We ran MACE-MPA-0 (machine-learned potential) on Ca₂TiSnO₆ in Fm-3m and found that its mean atomic volume is 12.6 Å^3/atom. When Au₄AlGa₃O₈ in P1 is calculated with MACE-MPA-0 (machine-learned potential) (remark: doubtful: it relaxed to a cell whose proportions differ from the given one's by over 8%; without LO-TO splitting), the ω_max(Γ) is 743 cm⁻¹. When TiWO₅ in Pmc2₁ ([100] axis strained uniaxially by +1.5%) is calculated with GGA-PBEsol, the lattice parameter along the a axis is 3.432 Å, the b-axis lattice constant is 11.56 Å, the c-axis length is 5.654 Å, the mass per unit volume is 4.614 g/cc, the average nearest-neighbor distance is 1.792 Å and the shortest center-to-vertex distance in the O coordination polyhedron is 1.722 Å. We ran DFT-LDA on Ag in Fm-3m and found that its density of states within about 0.2 eV of the Fermi energy is 0.249 states/eV per atom, its Fermi-surface average of vF is 14.74 10⁵ m/s, its VRH shear modulus G is 37.64 GPa, its E_VRH is 103.4 GPa, its elastic stiffness constant C11 is 159.9 GPa and its elastic stiffness constant C12 is 124.3 GPa. Experiment gives it a shear modulus of 30 GPa (fcc), a Young's modulus of 76 GPa (fcc, 293 K), a C11 of 124 GPa (single crystal, 300 K) and a C12 of 93.4 GPa (fcc, 298 K). We ran SevenNet-0 (machine-learned potential) on NbZn₂Co in P4/mmm and found that its minimum optical phonon frequency ω_min at the Γ point (imaginary modes negative) is 68.71 cm⁻¹. We ran rev-vdW-DF2 on SnW₃Se₈ in Imm2 and found that its heat of formation is -0.30 eV atom⁻¹. We ran r2SCAN meta-GGA on Cu₃Ga in Fm-3m (same cell size and shape as Co₃Ga) and found that its density of states within about 0.2 eV of the Fermi energy is 0.245 states/eV per atom, its Fermi-surface average of vF is 12.54 10⁵ m/s, its VRH shear modulus G is 44.49 GPa, its E_VRH is 124.3 GPa, its elastic stiffness constant C11 is 207.6 GPa and its elastic stiffness constant C12 is 199.8 GPa. When Nb₂SnTe₆ in C2/m is calculated with MS2, the density of states within about 0.2 eV of the Fermi energy is 0.503 states/eV per atom. We ran DD-PBE0 on Cs₂GeCl₃Br in I4mm (remark: doubtful: differences from other cells or methods may come from unequal k-meshes, smearings or other settings) and found that its calculated electronic band gap is 2.85 eV. We ran r2SCAN+D3(BJ) on C₁₀H₄Cl₅NO₂S in P-1 ([001] axis strained uniaxially by -1%) and found that its minimum optical phonon frequency ω_min at the Γ point (imaginary modes negative) is 32.27 cm⁻¹. When MgNiGaO4 in Imma (+1% biaxial strain in the (100) plane) is calculated with MACE-MPA-0 (machine-learned potential), the mean atomic volume is 10.4 Å^3/atom. When Al₆Se₃S₂ in R-3m is calculated with PET-OMat-S (machine-learned potential), the minimum optical phonon frequency ω_min at the Γ point (imaginary modes negative) is -55.53 cm⁻¹.